Computed values

cubic perovskite BaMoO3 [Pm-3m] (+3.6% biaxial strain in the (001) plane, other dimensions held) was studied in PET-MAD-S 1.6 (machine-learned potential) (remark: without LO-TO splitting), where its top zone-centre optical mode equals 473 cm-1. Ni1 Sn1 [P6_3/mmc] was studied in PBEsol, where its ρ(300 K) equals 6 μΩ·cm. Within HSE06, Na2HgSiSe4 [I-42m] is found to have a V/N of 28 Å³ per atom. Mo2 S7 Se1 W2 [P3m1] (-1.5% biaxial strain in the (0001) plane) was studied in rVV10 (remark: without LO-TO splitting), where its top zone-centre optical mode equals 449 cm-1. Within r2SCAN, Ag1 Br6 Fr2 Lu1 [Fm-3m] (+0.75% uniaxial strain along [110]) (remark: without LO-TO splitting) is found to have a top zone-centre optical mode of 183 cm-1. Within PBEsol, Al1 B1 Ga2 N4 [P-42m] is found to have a frequency of the lowest Γ-point optical mode (negative values denote imaginary frequencies) of 198.9 cm-1, a ⟨ε∞⟩ of 5.517, a directionally averaged long-wavelength refractive index of 2.349 and an optical birefringence (extraordinary minus ordinary) of 0.033. Within r2SCAN, Au2 Rb2 Te4 Th1 [C2/m] (remark: doubtful) is found to have a static dielectric constant ε0 of 12. Within PBEsol, Ag3 F1 H2 [I4/mmm] is found to have an average electron effective mass of 0.13 m_e. Cu1 Pb1 Sr1 [I4_1md] was studied in PBEsol (remark: without LO-TO splitting), where its top zone-centre optical mode equals 174 cm-1. Within r2SCAN, TaNiB [Cmcm] is found to have a N(E) within ~0.2 eV of EF of 0.322 states/eV per atom, a polarization-averaged intraband plasma energy of 3.611 eV and a direction-averaged ρλ of 16.81 10⁻¹⁶ Ω m². Within PBEsol, Be1 N1 Na1 [Cmce] (remark: without LO-TO splitting) is found to have a top zone-centre optical mode of 999 cm-1. Within M06-SX, MgSc2Se4 [R-3m] is found to have a theoretical Eg (direct) of 3.052 eV. Experiment gives MgSc2Se4 (Fd-3m) a band gap of 2.3 eV (powder, optical absorption). Within PBEsol, Mo1 Nb1 Ru1 Zr1 [F-43m] is found to have a ρ(300 K) of 16 μΩ·cm. Mo1 Pt1 Rh1 Ta1 [Pmmm] was studied in HSE12, where its N(E) within ~0.2 eV of EF equals 0.278 states/eV per atom and its mean Fermi velocity ⟨vF⟩ equals 10.03 10⁵ m/s. Within PET-OMat-S (machine-learned potential), Ta2Cu [I4/mmm] (on the lattice of Ta2Pt) (remark: without LO-TO splitting) is found to have a top zone-centre optical mode of 163 cm-1. Within r2SCAN, barium magnesium tetrafluoride (BaMgF4) [Cmc2_1] is found to have a frequency of the lowest Γ-point optical mode (negative values denote imaginary frequencies) of 55.33 cm-1, a ⟨ε∞⟩ of 2.227 and a directionally averaged long-wavelength refractive index of 1.492. As measured, BaMgF4 (Cmc21) has a refractive index of 1.4492 (single crystal, at 587.725 nm, least principal value, 295 K).